Simulation summary

[rSCAN] SnCSi6 [P-42m]: volume per atom = 19 Å³/atom
[PBE] VAu4 [I4/m]: near-Fermi-level density of states (DOS, window half-width ≈ 0.2 eV) = 0.893 states/eV per atom, near-E_F spin polarization = 65.78 %, maximum atom-resolved spin moment = 1.878 μB; vs experimental value: ordered moment 1 μB (for V, pulsed-field magnetization)
[PBEsol] CsCl-type MnRh, (001) in-plane biaxial strain of +2%, no out-of-plane cell relaxation: near-Fermi-level density of states (DOS, window half-width ≈ 0.2 eV) = 0.831 states/eV per atom, near-E_F spin polarization = 79.13 %, maximum atom-resolved spin moment = 3.453 μB, elastic strain energy = 13.82 meV per atom, average in-plane normal stress (+ tensile, − compressive) = 8.070 GPa; vs experimental value: unstrained MnRh (tetragonal CuAu (L1_0) type, P4/mmm): ordered moment 2.3 μB (for Mn, 77 K, neutron diffraction)
[LDA] RhCo₃ [P2₁/m]: near-Fermi-level density of states (DOS, window half-width ≈ 0.2 eV) = 1.332 states/eV per atom, near-E_F spin polarization = 5.43 %, maximum atom-resolved spin moment = 1.509 μB
[PBEsol] YAl₄N₅ [I4/m]: min. optical phonon freq. at Γ (imag. as negative) = -150.3 1/cm, mean clamped-ion dielectric constant = 6.380, static refractive index n(0) averaged over directions = 2.526, optical anisotropy Δn (n_e − n_o) = 0.028
[r2SCAN+rVV10] Ba2CoWO6 [Fm-3m], -1.5% biaxial strain in the (001) plane: maximum atom-resolved spin moment = 2.678 μB; vs experimental value: Ba2CoWO6 (Fm-3m): ordered moment 2 μB (for Co, at 2 K, by neutron diffraction, on a powder)
[PET-MAD-S 1.6 (machine-learned potential)] LiAsSe₂ [C2/m], initial space group P1̄: volume per atom = 22 Å³/atom; vs experimental value: LiAsSe2 (Cc): volume 21.74 Å³/atom (100 K, diffraction)
[PBEsol] Ge₅Si₇ [Cm]: cell parameter a = 12.98 Å, unit-cell edge length b = 3.919 Å, c lattice constant = 11.07 Å, density = 3.651 g/cc, avg. NN distance r_NN = 2.377 Å, β angle of the conventional unit cell = 115.3 °